MACE-MPA-0 (machine-learned potential) gives Y2AgCd in P4/mmm a mean atomic volume of 25 Å³/atom.
r²SCAN gives BaScGa2O6 in R-3, no. 148 a mean atomic volume of 15 Å³/atom.
HSE06 predicts that SrCu3 in R-3m has a mean atomic volume of 21 Å³/atom.
rVV10 predicts that CS14 in R-3m, no. 166 has a mean atomic volume of 25 Å³/atom. When it is measured, the volume is 25.30 Å³/atom (diffraction).
PBEsol gives SrAg2SnS4 in I222, no. 23 (-1.6% uniaxial deformation along [010]) a mean atomic volume of 23 Å³/atom.
HSE06 predicts that Sc3Ti3P2As3Sb in Cm, no. 8 has a mean atomic volume of 19 Å³/atom.
r²SCAN gives Zn5HgSe3Te3 in P3m1 a mean atomic volume of 27 Å³/atom.
PBEsol gives LaYSbP in R3m, no. 160 a mean atomic volume of 27 Å³/atom.
EAM (force field) gives Ni7Mg in Fm-3m, no. 225 (-0.5% (001) biaxial strain) a mean atomic volume of 13 Å³/atom.
HSE06 predicts that FeIr4Mg3 in P4/mmm, no. 123 has a mean atomic volume of 14 Å³/atom.
HSE06 gives K2MgZrSe3S in P1, no. 1 a mean atomic volume of 25 Å³/atom.
GFN1-xTB (tight binding) gives ordered Ge0.875Si0.125 in P-4m2, no. 115 (+2% uniaxial deformation along [100]) a mean atomic volume of 24 Å³/atom.
PBEsol predicts that Zr2N2Te in Immm, no. 71 (+2% (001) biaxial strain) has a mean atomic volume of 20 Å³/atom.
r2SCAN+D3(BJ) gives V4TiC5 in R-3m, no. 166 (-1% (0001) biaxial strain) a mean atomic volume of 9 Å³/atom.
PBEsol predicts that Mg6Ni2Ag in P-3m1, no. 164 has a mean atomic volume of 17 Å³/atom.
r2SCAN+D3(BJ) predicts that Al6Te2Se3S in P3m1 has a mean atomic volume of 26 Å³/atom.